Computed values

formula	space group	case	lab value	functional	remark	calculated bandgap [eV]
As2Br2ScV	Pm, #6	-	-	PBE+D3(BJ)	-	0.59
Al2AsSb(11-20)	P3m1, #156	6.3 Å film	-	HSE06@PBE	-	1.11
Ni	Fm-3m	(111) surface, 10.2 Å film	bulk Ni (Fm-3m): band gap 0 eV (a metal, no gap)	DFT-PBEsol	-	0.00
Hg2S2SeZn(11-20)	P3m1, #156	6.2 Å film	-	DFT-HSE06	-	2.00
potassium tantalum niobium oxide (K2TaNbO6)	Fm-3m, #225	-	KTa0.5Nb0.5O3 (alloy): band gap 3.6 eV	DFT (LDA)	-	1.82
GeMg2O8SiZn2	Cm, #8	-	-	HSE06@PBE	-	4.75
SnGeSi2O8	P1	-	-	PBEsol0	-	5.68
scandium cobalt carbide (Sc3CoC4)	Immm, #71	(100) slab, 8.5 Å film	bulk Sc3CoC4 (Immm): band gap 0 eV (a metal, no gap)	DFT (LDA)	-	0.00
B2NP	P3m1	(11-20) surface, 10.1 Å film	-	DFT-HSE06	-	1.25
Pb2STe	R-3m, #166	-	-	DFT-PBE	-	0.63
3R-moly disulfide	-	2D form, 3 layers	-	HSE06@PBE	-	1.62
α-PtO2	P-3m1	sheet, 4 layers	PtO2 (P-3m1): band gap 1.3 eV (film, optical)	PBE0@PBE	-	3.64
HfSe2	P21/c	(001) surface, 13.2 Å film	bulk HfSe2 (P-3m1): band gap 1.31 eV (20 K, transmittance and thermoreflectance)	DFT-PBE	-	1.01
Au2CuSn3	P-6m2	-	-	RPBE	-	0.00
NdN	Fm-3m	-	-	HSE06+D3(BJ)	-	0.45
Mo4SSe5Te2	-	2D form	-	DFT-r2SCAN	-	1.43
GaAl2As3	P3m1	(11-20) surface, 6.0 Å film	-	DFT-PBE	-	0.38
C40 chromium disilicide(0001)	P6222, #180	4.2 Å film	bulk CrSi2 (hexagonal C40, P6222): band gap 0.4 eV (quoted from earlier experiments)	DFT-PBEsol	-	0.00
sodium tin antimonide (NaSnSb)	P63mc, #186	(10-10) slab, 3.7 Å film	-	DFT-PBE	-	0.57
chalcopyrite copper indium selenide(110)	-	4.1 Å film	bulk CuInSe2 (chalcopyrite, I-42d): band gap 1.04 eV (300 K)	DFT-HSE06	-	2.26
indium gallium nitride (InGaN2)	Pmn21, #31	-	In0.5Ga0.5N (alloy, wurtzite, P63mc): band gap 1.75 eV (film, 295 K, optical absorption)	GW (G0W0 from PBE)	-	1.17
FeHSe2(100)	Pnma, #62	17.9 Å film	-	DFT-PBE	doubtful	0.00
Ge2O6Sn	C2, #5	-	-	DFT-PBE	-	2.51
Br2Cu6FI3	P31m, #157	-	-	HSE03	-	1.37